Computed values

1. trigonal S in P3<sub>2</sub>21: PET-OMat-S+D3(BJ) (machine-learned potential) (remark: doubtful: it relaxed to a cell whose proportions differ from the given one's by over 8%; without LO-TO splitting) highest Γ-point phonon frequency 492 cm-1; vs expt.: S (Fddd): highest zone-centre phonon = 477 cm⁻¹ (the highest of the modes with A_g symmetry, below 20 K, by vibrational spectroscopy)
2. triclinic BeCu<sub>2</sub>SnSeS<sub>3</sub> in P1, at p = 20 GPa: PET-MAD-S 1.6 (machine-learned potential) (remark: without LO-TO splitting) highest Γ-point phonon frequency 688 cm-1
3. trigonal ordered GaTe<sub>0.25</sub>S<sub>0.75</sub> in P3m1, -2.25% (0001) biaxial strain: rVV10 (remark: without LO-TO splitting) highest Γ-point phonon frequency 331 cm-1
4. tetragonal ordered Hf<sub>0.5</sub>Ti<sub>0.5</sub>Au in P4mm: r2SCAN meta-GGA (remark: without LO-TO splitting) highest Γ-point phonon frequency 253 cm-1
5. cubic TaIrGe in F-43m, +2% (110) biaxial strain: DFT (PBEsol) (remark: without LO-TO splitting) highest Γ-point phonon frequency 207 cm-1
6. Ta5V in Cmmm, +1.5% biaxial strain in the (010) plane: DFT (PBEsol) (remark: without LO-TO splitting) highest Γ-point phonon frequency 213 cm-1
7. orthorhombic Ta<sub>2</sub>O<sub>5</sub> in Pmmn: r2SCAN meta-GGA (remark: without LO-TO splitting) highest Γ-point phonon frequency 1005 cm-1
8. trigonal TaWSi<sub>2</sub>C<sub>4</sub> in P3m1: DFT (PBEsol) (remark: without LO-TO splitting) highest Γ-point phonon frequency 814 cm-1